Computed values

AlNbRu2Co2 in Imm2, no. 44; DFT (r2SCAN); average volume per atom: 13.5 Å^3/atom
Ca2V3O8 in C2/m, no. 12, +1.5% biaxial strain in the (001) plane; hybrid DFT (HSE06); magnetic moment per atom: 0.23 μB per atom
HgZr2Mo in P4/mmm; PET-OMat-S (machine-learned potential); average volume per atom: 20.4 Å^3/atom
RbKAuP in P21/m, no. 11; hybrid DFT (HSE06); calculated Eg^dir: 1.506 eV
Y2Mn2Ga2B in C2/m, no. 12; DFT (r2SCAN); enthalpy of formation: -0.28 eV per atom
Mg7CuO8 in R-3m, at 5 GPa; DFT (r2SCAN); DOS near EF (about ±0.4 eV): 0.161 states/eV per atom; spin polarization P close to the Fermi level: -99.98 %; maximum local spin moment: 0.648 μB
Ti2NiZn5 in I4/mmm, no. 139; DFT (LDA); DOS near EF (about ±0.2 eV): 0.701 states/eV per atom
Cs2CaMn2Te4 in C2/m, no. 12, on the lattice of Cs2CaCd2Te4; DFT (r2SCAN); average nearest-neighbor distance: 3.046 Å; mean distance d_avg of the 4 nearest atoms from the Mn site: 2.794 Å
scheelite SrWO4 in I41/a; DFT (r2SCAN); average volume per atom: 14.8 Å^3/atom
NbW3S3Se5 in P3m1, no. 156, +2% biaxial strain in the (0001) plane; r2SCAN-L; DOS near EF (about ±0.4 eV): 0.246 states/eV per atom
CoFe7B4 in Amm2, no. 38; DFT (PBEsol); a-axis lattice constant: 7.026 Å; b-axis length: 4.152 Å; c-axis lattice parameter: 7.056 Å; crystallographic density Dx: 7.955 g/cm3; average nearest-neighbor distance: 2.101 Å; distance from iron to the closest atom in its first coordination shell: 2.124 Å
CuSnZn2O4 in Pmm2; DFT (r2SCAN); enthalpy of formation: -1.18 eV per atom
CrCl3 in Pm-3m; PBEsol+SOC (remark: not the ground state); DOS near EF (about ±0.2 eV): 1.215 states/eV per atom; maximum local spin moment: 2.830 μB; magnitude of the largest atomic orbital magnetic moment: 0.082 μB [experiment: CrCl3 (hexagonal): ordered moment 2.7 μB (for Cr, neutron diffraction)]
Zr2Sn2FeCo in P4212, no. 90; MS1 (remark: doubtful); average volume per atom: 18.0 Å^3/atom
HfTi3O8 in Cm, +2% biaxial strain in the (001) plane; DFT (PBEsol); average electron effective mass: 0.71 m_0
CO2 in Pa-3, no. 205; r2SCAN+rVV10; crystallographic density Dx: 1.814 g/cm3; average nearest-neighbor distance: 1.160 Å; shortest distance between carbon and a neighbouring atom: 1.160 Å [experiment: density 1560 kg/m³ (dry ice)]
CaNb2Se6 in C2/m, no. 12; SCAN (remark: doubtful: it includes the strain energy of another functional's geometry); enthalpy of formation: -0.95 eV per atom
InGaBi2 in Pmm2, no. 25; OFR2; average volume per atom: 27.3 Å^3/atom
LaSc3S6 in Imm2, no. 44; DFT (r2SCAN); harmonic mean of the directional hole effective masses: 0.626 m_0
NbV5 in P-3m1, -2% uniaxial strain along [0001]; DFT (r2SCAN); calculated band gap Eg: 0.00 eV
Mn2FeCoN4 in I-4, no. 82; SevenNet-0 (machine-learned potential); min. optical phonon freq. at Γ (imag. as negative): 53.49 cm^-1
Pt2MoS4Se2 in P-6m2, no. 187; r2SCAN+rVV10; calculated band gap Eg: 0.00 eV
Sr2MnReO6 in Fm-3m, at 4 GPa; AM05 (remark: doubtful); magnetic moment per atom: 0.17 μB per atom [experiment: Sr2MnReO6 (double perovskite, P21/c) at ambient pressure: saturation moment per atom 0.28 μB (4.2 K, at 5 T)]
SnAu2SbBi2 in Cm, no. 8; hybrid DFT (HSE06) (remark: doubtful: it relaxed to a cell whose proportions differ from the given one's by over 8%); bulk elastic modulus: 50 GPa
Pb3SnSe2Te2 in P4/mmm, no. 123, +1.5% uniaxial strain along [110]; DFT (r2SCAN); mean strain normal to the load axis: -0.101 %
Sr3WO6 in C2/m, +2% biaxial strain in the (010) plane; hybrid DFT (HSE06); largest W–ligand distance in the first coordination shell: 1.940 Å; out-of-plane strain ε⊥ for the (010) orientation: -1.577 %
Ni4GeS4Se in R3m, no. 160; N12; enthalpy of formation: -0.15 eV per atom
UGeO4 in I41/amd; PBEsol+SOC; maximum local spin moment: 1.618 μB; magnitude of the largest atomic orbital magnetic moment: 2.282 μB
AuS2Cl in C2221, no. 20, -0.5% uniaxial strain along [100]; DFT (r2SCAN); harmonic mean of the directional hole effective masses: 1.504 m_0
BaF2 in P4/nmm; DFT (PBEsol); Voigt–Reuss–Hill shear modulus: 21.73 GPa; aggregate Young's modulus Y (VRH): 57.81 GPa; C11: 89.22 GPa; C12: 22.29 GPa; C13: 46.84 GPa [experiment: BaF2 (Fm-3m): shear modulus 25.5 GPa (298 K, ultrasonic pulse superposition), Young's modulus 65.8 GPa]
ZrTiPd2 in P4/mmm, no. 123, -1% biaxial strain in the (001) plane; MS-PBEl; average volume per atom: 16.9 Å^3/atom
Cd4Sb2S in I4/mmm, no. 139; N12; DOS near EF (about ±0.2 eV): 0.407 states/eV per atom